DFT results

Task: estimate the DFT (PBEsol) result for low cristobalite (SiO2).
Answer: formation energy -2.88 eV per atom
Experimentally, SiO2 (P41212) has a formation enthalpy of -908.3 kJ/mol (298 K).

Q: What does SevenNet-l3i5 (machine-learned potential) give for BiSb3Te6 [No. 160] (remark: doubtful: it includes the strain energy of another functional's geometry)?
A: The formation energy is -0.15 eV per atom.

Task: estimate the SevenNet-l3i5 (machine-learned potential) result for Ge3Si2C [No. 119].
Answer: formation energy 0.37 eV per atom

Q: What does DFT (PBE) give for NbCrSe2O10 [No. 75] (remark: doubtful: it includes the strain energy of another functional's geometry)?
A: The formation energy is -1.20 eV per atom.

Task: estimate the SevenNet-l3i5 (machine-learned potential) result for AlGa3N3As [No. 156] (remark: doubtful: it relaxed to a cell whose proportions differ from the given one's by over 8%).
Answer: formation energy -0.46 eV per atom

Task: estimate the DFT (PBEsol) result for ZrTaGe2 [Immm] (remark: doubtful: it includes the strain energy of another functional's geometry).
Answer: formation energy -0.40 eV per atom

Q: What does DFT (PBE) give for AgLiP2Te6 [No. 5] (remark: doubtful: it includes the strain energy of another functional's geometry)?
A: The formation energy is -0.04 eV per atom.

Task: estimate the SevenNet-0 (machine-learned potential) result for ZnSnO2 [No. 166] (remark: doubtful: it includes the strain energy of another functional's geometry).
Answer: formation energy -1.17 eV per atom

Task: estimate the DFT (PBEsol) result for SnHfO4 [No. 166].
Answer: formation energy -2.58 eV per atom

Task: estimate the MACE-MPA-0 (machine-learned potential) result for CTiO4 [No. 216].
Answer: formation energy -2.08 eV per atom

Q: What does DFT (PBE) give for Bi3AlSc2 [No. 187] (remark: doubtful: it includes the strain energy of another functional's geometry)?
A: The formation energy is -0.26 eV per atom.

Q: What does TPSS give for SnNb2GeO8 [No. 35] (remark: doubtful: it includes the strain energy of another functional's geometry)?
A: The formation energy is -2.00 eV per atom.

Q: What does MACE-MPA-0 (machine-learned potential) give for Pb2ZrNbO6 [P4mm]?
A: The formation energy is -2.34 eV per atom.

Q: What does SCAN give for GaSc4In2N7 [No. 44] (remark: doubtful: it includes the strain energy of another functional's geometry)?
A: The formation energy is -1.21 eV per atom.

Task: estimate the WC result for Nb2S5 [No. 139].
Answer: formation energy -0.54 eV per atom

Task: estimate the DFT (PBEsol) result for Pt4SiGe [No. 187].
Answer: formation energy -0.36 eV per atom